With HSE06, we obtain for In2Ga2AlP5 [I-4m2] a calculated electronic band gap of 2.2 eV.
Calculations on tetragonal yttrium vanadate (YVO₄) [I4₁/amd, No. 141] with HSE06 yield a calculated electronic band gap of 4.5 eV. In the lab, it shows a band gap of 3.8 eV (zircon, single crystal, optical absorption and reflectance).
With r2SCAN, we obtain for monoclinic ordered In₀.₅Al₀.₅ [C2/m, No. 12] a calculated electronic band gap of 0.0 eV.
With HSE06, we obtain for Ti5Ru [Cmmm] a calculated electronic band gap of 0.0 eV.